DFT results

Within optB88-vdW, PtBi₂ (platinum dibismuthide) (I4/mmm, #139) (-1% equibiaxial strain in (001)) is found to have a mean atomic volume of 26.5 Å³ per atom. As measured, unstrained PtBi2 (Pa-3) has a volume of 25.09 Å³/atom (diffraction).
Within SevenNet-l3i5 (machine-learned potential), PdSn₄ (Ccce, #68) (-1% [001] uniaxial strain) is found to have a mean atomic volume of 24.8 Å³ per atom. Measurements on unstrained PdSn4 (Ccce) find a volume of 23.55 Å³/atom (diffraction).
Within LAK, YSc4N5 (Immm) (-3% biaxial strain in the (100) plane) is found to have a mean atomic volume of 11.8 Å³ per atom.
Within PET-OMat-S (machine-learned potential), hexagonal barium zirconium selenide (P6₃/mmc, #194) is found to have a mean atomic volume of 29.0 Å³ per atom.
Within PBE+U, Gd₃Ni₄P₂Si₂ (Immm, #71) is found to have a mean atomic volume of 16.4 Å³ per atom.
Within LDA, NiPd (Pmmn, #59) (spins antiparallel between neighbouring (110) planes) is found to have a mean atomic volume of 12.2 Å³ per atom.
NbO₈Ti₃ (Immm, #71) (-0.5% equibiaxial strain in (001)) was studied in PBEsol, where its mean atomic volume equals 10.6 Å³ per atom.
Pb₇S₄Se₃ (R3̄m, #166) (R3̄m-type order, 14% pairs of dissimilar atoms) was studied in PET-OMat-S (machine-learned potential), where its mean atomic volume equals 28.3 Å³ per atom.